Zn6S2Te3Se (P1) | N12-SX | calculated band gap: 2.28 eV
ZnSeF (C2), biaxially strained by +0.8% in the (001) plane | HSE | calculated band gap: 2.78 eV
Sc3InN4 (Pm-3m), ε = -3% along [111], all other strain components zero | WC | calculated band gap: 0.32 eV
wurtzite boron monophosphide, ε = +3% along [11-20], all other strain components zero | HSE | calculated band gap: 1.49 eV [measured: unstrained BP (adamantine, F-43m): band gap = 2.0 eV (300 K)]
Y2CdCu3 (P4mm) | mBEEF | calculated band gap: 0.00 eV
LiInSb (P-3m1) | r²SCAN | calculated band gap: 0.00 eV
SrInAgSe3 (Cmcm) | GGA-PBEsol | calculated band gap: 0.00 eV
GaAl2N3 (P-3m1), uniaxial strain ∥ [11-20]: +2% | HSE | calculated band gap: 3.93 eV [measured: GaAl2N3 (alloy, P63mc): band gap = 4.87 eV (film, optical transmittance and reflectance)]
Cs2LiInCl6 (P-3m1), uniaxial strain ∥ [1-100]: +0.75% | r²SCAN | calculated band gap: 4.23 eV
CaSrGe (F-43m) | AM05 | calculated band gap: 0.42 eV
Cd3HgSeTe3 (Amm2), fixed Pb3HgSeTe3 cell | r²SCAN (remark: doubtful: the gap is so narrow that the bands may be crossed or inverted) | calculated band gap: 0.13 eV
Mo3Si4 (I4/mmm) | WC | calculated band gap: 0.00 eV
NiP (nickel monophosphide) (Cmcm), fixed MoP cell | GGA-PBEsol | calculated band gap: 0.00 eV
Hg4Mg3Se2Te5 (R3m) | revPBE0 | calculated band gap: 0.94 eV
Hg3CdSe2Te2 (Pmm2) | GGA-PBEsol | calculated band gap: 0.00 eV
Sr3N2 (tristrontium dinitride) (C2/m) | PBE0 | calculated band gap: 2.25 eV
LuYRu2Si2 (P4mm) | HSE | calculated band gap: 0.00 eV
ScIrRhGa (F-43m) | BEEF-vdW | calculated band gap: 0.00 eV
Sn4PbGeSi2 (I-4) | DFT-LDA | calculated band gap: 0.00 eV
In4AlN2Sb3 (R3m), fixed In4AlN2As3 cell | HSE | calculated band gap: 0.00 eV
MnSi2 (manganese disilicide) (I4/mcm) | HSE | calculated band gap: 0.00 eV
BeCd2O3 (Imm2), fixed BeMg2O3 cell | mBEEF | calculated band gap: 1.38 eV
Sn3PbGe8 (Cm) | HSE | calculated band gap: 0.00 eV
SrCd2GeSi (Fmm2) | GGA-PBEsol | calculated band gap: 0.00 eV
CaB2HfO6 (R-3c), (0001) biaxial strain, ε_∥ = -3.6%, ε_⊥ = 0 | GGA-PBEsol | calculated band gap: 5.07 eV
AuAgCl6 (P312) | r²SCAN (remark: doubtful) | calculated band gap: 0.23 eV
Sc2GaAlN4 (P4/mmm), biaxially strained by +1.2% in the (001) plane | LAK | calculated band gap: 1.20 eV
Si2GeSn (R3m), at 8 gigapascals | r²SCAN | calculated band gap: 0.00 eV
Ti4Ta3VMn2 (Amm2) | HSE (remark: doubtful: it relaxed to a cell whose proportions differ from the given one's by over 8%) | calculated band gap: 0.00 eV
SrNiSiN (P4/nmm) | HSEsol+SOC | calculated band gap: 0.00 eV
Hf2ScN (P63/mmc), uniaxial strain ∥ [11-20]: +2.4% | GGA-PBEsol | calculated band gap: 0.00 eV
stannite Cu2CdSiTe4 | HSE | calculated band gap: 1.32 eV